Calculated properties

DFT-PBEsol gives a rubidium metavanadate(010) slab (Pbcm) (17.0 Å film) a calculated bandgap energy of 2.78 eV. As measured, bulk RbVO3 (Pbcm) has a band gap of 3.1 eV (powder, 295 K, diffuse reflectance).

PBEsol+SOC gives Fe5CoPt4 (Pmmm) a calculated bandgap energy of 0.00 eV.

DFT-PBEsol predicts that a Hf3Ti2TaN6(010) slab (C2/m) (9.3 Å film) has a calculated bandgap energy of 0.00 eV.

DFT-HSE06 gives an A15 elemental chromium(001) slab (6.2 Å film) a calculated bandgap energy of 0.00 eV. In the lab, bulk Cr (bcc, Im-3m) shows a band gap of 0 eV (a metal, no gap).

GW (G₀W₀@r²SCAN) gives Pb5MgTe3Se3 (P4/mmm) a calculated bandgap energy of 0.59 eV.

DFT-PBEsol gives the (11-20) surface of SrAuAg2 (R3m) (9.3 Å film) a calculated bandgap energy of 0.00 eV.

DFT-HSE06 gives HfZr4In (P2/m) a calculated bandgap energy of 0.00 eV.

OFR2 gives Ca2Ag (I4/mmm) a calculated bandgap energy of 0.00 eV.

HISS predicts that Sc2NiGa (P4/mmm) has a calculated bandgap energy of 0.00 eV.

HISS gives YAgS2 (P2/m) a calculated bandgap energy of 3.49 eV.

DFT-r2SCAN gives a SrPb2F6(001) slab (Immm) (18.6 Å film) a calculated bandgap energy of 4.64 eV.

DFT-HSE06 gives a CuZnAs(110) slab (F-43m) (10.1 Å film) a calculated bandgap energy of 0.00 eV.